First-principles data

r2SCAN+D3(BJ)-ATM run on Si2H8NO2P [P21/c] finished: static εr = 5
r2SCAN+rVV10 run on Pt2AgCo3Sb6 [R-3] finished: density of states within about 0.4 eV of the Fermi energy = 0.539 states/eV per atom
RPA@r2SCAN run on P2Se3 [P-3m1] finished: formation energy per atom = 0.1 eV per atom
hybrid DFT (HSE06) run on SnCdMg4S6 [P2/m] finished: theoretical energy gap = 1.2 eV
DFT (PBEsol) run on IrFe6V [P4/mmm] (remark: doubtful) finished: unit-cell edge length a = 4.024 Å, unit-cell edge length c = 5.759 Å, volumetric mass density = 10.30 g/cm^3, mean nearest-neighbour distance = 2.461 Å
mBEEF run on FeTl2F5 [P4/mmm] finished: maximum local spin moment = 4.233 μ_B
DFT (r2SCAN) run on hcp iron [P63/mmc] finished: c13 = 165.1 GPa, c33 = 659.0 GPa, c44 = 181.1 GPa, Poisson's ratio from the Hill-averaged bulk and shear moduli = 0.244, longitudinal sound speed in the polycrystalline material = 7.888 km/s, S-wave velocity of the polycrystalline material = 4.591 km/s [lab value: Fe (Im-3m): longitudinal speed of sound 5.85 km/s (polycrystal, 293 K); Fe (bcc, Im-3m): transverse speed of sound 3.236 km/s (polycrystal); Fe (α, bcc, Im-3m): Poisson's ratio 0.29]
DFT (r2SCAN) run on Cu2ScHfSi2 [P21/m], ε_biax = +1.2% in the (100) plane finished: density of states within about 0.4 eV of the Fermi energy = 0.413 states/eV per atom, strain energy = 3.933 meV per atom, mean in-plane normal stress in the tension-positive convention = 3.494 GPa
PET-OMAD-S (machine-learned potential) run on Na4HClBr2 [P2/m] finished: formation energy per atom = -1.3 eV per atom
PBEsol+DMFT run on NbV4Co [F-43m] finished: maximum dynamically screened moment of a d shell in the paramagnetic state = 0.452 μ_B, maximum instantaneous local moment of a d shell = 1.882 μ_B, QP mass enhancement = 1.383
DFT (r2SCAN) run on SnCuNi2 [Fm-3m] finished: unit-cell edge length a = 5.916 Å, volumetric mass density = 9.612 g/cm^3, mean nearest-neighbour distance = 2.562 Å, minimum distance from Ni to its nearest neighbors = 2.562 Å, longest Ni–neighbour distance in the first coordination sphere = 2.562 Å [lab value: a = 5.932 Å (diffraction)]
DFT (r2SCAN) run on Al2ZrO5 [Cmcm] finished: directionally averaged hole effective mass (harmonic mean) = 1.183 m_e, G_Hill = 77.35 GPa, aggregate Young's modulus Y (VRH) = 201.6 GPa, Poisson's ratio from the Hill-averaged bulk and shear moduli = 0.303, longitudinal sound speed in the polycrystalline material = 8.082 km/s
optB88-vdW run on Ni4RhTa [F-43m], ε_biax = +2% in the (111) plane finished: density of states within about 0.2 eV of the Fermi energy = 1.134 states/eV per atom
HSE06+D3(BJ) run on CCl3F3Ge [C2/m] finished: theoretical energy gap = 6.3 eV
PET-OMAD-S (machine-learned potential) run on CuCd5 [Cmmm] finished: cell volume per atom = 19 A^3/atom
PBEsol+SOC run on PtU [Cmcm], +3.6% (001) biaxial strain, out-of-plane dimension fixed (remark: doubtful: a label or description may not fit the structure that was computed) finished: net spin moment = 0.5 μB per atom [lab value: unstrained PtU (CrB type, Cmcm): saturation moment per atom 0.113 μB]